WC run on beta-W-type InNb3 finished: cell volume per atom = 18.3 Å3/atom; vs observed: volume 18.64 Å³/atom (diffraction)
PBEsol run on SnNi2Ti2 (space group P4_2/mnm) finished: single-crystal elastic constant C33 = 258.9 GPa, single-crystal elastic constant C44 = 78.20 GPa, polycrystalline Poisson's ratio ν (Hill average) = 0.290, longitudinal sound velocity vl (polycrystalline) = 5.878 km/s, transverse sound velocity vt of the polycrystalline aggregate = 3.195 km/s, Debye temperature from elastic constants = 435.9 K